Calculated properties

Formula; Symmetry; Case; expt.; Theory; Volume [Å³/atom]
rock-salt SrSe; -; -1.5% (001) biaxial strain; unstrained SrSe (Fm-3m): volume = 30.23 Å³/atom (diffraction); optB88-vdW; 30
rock-salt MgSe; Fm3̄m; external pressure of 3 GPa; -; DFT-r2SCAN; 20
gahnite (ZnAl₂O₄); -; -; volume = 9.44 Å³/atom (diffraction); PET-OMat-S (machine-learned potential); 10
tetragonal YC₂; I4/mmm; -; volume = 13.95 Å³/atom (diffraction); DFT-r2SCAN; 14
WMoGeSi; Pmm2; -; -; DFT (LDA); 15
antifluorite Na₂Se; -; -; volume = 26.31 Å³/atom (diffraction); DFT-PBEsol; 26
CaCrO₄; I4₁/amd; -; volume = 13.89 Å³/atom (diffraction); DFT-PBEsol; 14
GaBPSb; P3m1; -; -; DFT-PBE; 20
Ta₃TiC₄; Cmmm; -; -; DFT-PBE; 11
zinc-blende AlAs; F-43m; -0.8% biaxial strain in the (110) plane; unstrained AlAs (F-43m): volume = 22.67 Å³/atom (diffraction); GFN1-xTB (tight binding); 22
NaCl; -; -; volume = 22.43 Å³/atom (diffraction); DFT-PBEsol; 22
ScRh; R-3m; -; ScRh (Pm-3m): volume = 16.45 Å³/atom (diffraction); DFT-PBEsol; 16